Q: What does B3LYP give for Hf3Ge2 in #127?
A: The unit cell dimension a is 7.185 Å and the lattice constant c is 3.755 Å.
In experiments on it, a = 7.06, c = 3.72 Å (U3Si2 type).

Task: estimate the vdW-DF2 result for CdP4 in #14.
Answer: unit cell dimension a 5.490 Å, length of lattice vector b 5.355 Å, lattice constant c 7.945 Å and angle between the a and c axes 100.21 degrees
Experimentally, it has a = 5.27, b = 5.19, c = 7.66 Å (X-ray diffraction, on the paper's own axes).

Task: estimate the vdW-DF-cx result for β-FeNaO2.
Answer: unit cell dimension a 5.657 Å, length of lattice vector b 7.067 Å and lattice constant c 5.405 Å
In experiments on it, a = 5.672, b = 7.136, c = 5.377 Å (diffraction, on the paper's own axes).

Task: estimate the DFT-r2SCAN result for KAl3S2O14H6 in #166.
Answer: unit cell dimension a 6.988 Å and lattice constant c 17.221 Å
Experimentally, KAl3S2O14H6 (R-3m) has a = 6.981, c = 17.331 Å (alunite, synthesized at 450 C, 105% of stoichiometric water).